DFT results

crystal & space group & case & functional & remark & result & expt. \\
\hline
Ba$_{4}$CaCr$_{5}$O$_{15}$ & P4/m & - & PBE+U & - & lattice parameter a 8.730 Å; unit-cell parameter c 4.034 Å & - \\
TaSi$_{7}$C$_{4}$Ge$_{4}$ & P3m1 & - & PBE & - & calculated energy band gap 0.00 eV & - \\
HfTiSi$_{4}$ & Amm2 & +3% biaxial strain parallel to (001), zero out-of-plane strain & WC & - & mean density of states in a window of roughly ±0.2 eV centred on E$_{F}$ 0.290 states/eV per atom & - \\
GaAl$_{2}$As$_{3}$ & P3m1 & under uniaxial strain of -0.8% in the [1$\bar{1}$00] direction & HSE06@PBE & - & calculated energy band gap 1.89 eV & - \\
GeSi3 & Pmn21 & +3% biaxial strain in the (010) plane & HSE06@PBE & doubtful: the step to a band edge, which was taken from another method's bands, may not hold here & calculated minimum direct band gap 0.909 eV & - \\
Ga$_{2}$AlN$_{3}$ & P6$_{3}$mc & (10$\bar{1}$0) in-plane biaxial strain of -2% & HSE06@PBE & - & calculated minimum direct band gap 4.009 eV & Ga2AlN3 (alloy, P63mc): band gap 4.09 eV (film, photoluminescence peak) \\
Cr$_{2}$WMoN$_{4}$ & Cm & - & LAK & doubtful: the cells may differ in a second way, such as a distortion that only some of them made, so their differences needn't come from the stated change & mean density of states in a window of roughly ±0.2 eV centred on E$_{F}$ 0.515 states/eV per atom & - \\
Tl$_{9}$Sb$_{2}$AsS$_{9}$ & P3m1 & (11$\bar{2}$0) in-plane biaxial strain of +1% & PET-OMAD-S (machine-learned potential) & - & E$_{strained}$ − E$_{unstrained}$ 0.639 meV/atom; average in-plane normal stress (+ tensile, − compressive) 0.371 GPa & - \\
pyrite-type PdSe$_{2}$ & - & (001) in-plane biaxial strain of +1.5% & rVV10 & - & theoretical density 6.839 g/cm³; average nearest-neighbor distance ⟨d$_{NN}$⟩ 2.513 Å; shortest bond length from Se to its first coordination sphere 2.463 Å; d$_{max}$ from Se to its first coordination shell 2.693 Å; lattice strain perpendicular to the (001) planes -1.994 % & unstrained PdSe2 (distorted pyrite-type orthorhombic, Pbca): density 6.77 g/cm³ \\
In$_{5}$AlN$_{6}$ & R3 & - & PET-OMAD-S (machine-learned potential) & - & average volume per atom 14.5 Å^3/atom & - \\
CoPtGeSi & Pm & (001) in-plane biaxial strain of +1.5% & PBE & - & mean density of states in a window of roughly ±0.2 eV centred on E$_{F}$ 0.248 states/eV per atom; E$_{strained}$ − E$_{unstrained}$ 5.373 meV/atom; average in-plane normal stress (+ tensile, − compressive) 3.949 GPa & - \\
KLiTa$_{2}$O$_{6}$ & R32 & - & rSCAN & - & directionally averaged hole effective mass (harmonic mean) 2.037 m_0 & - \\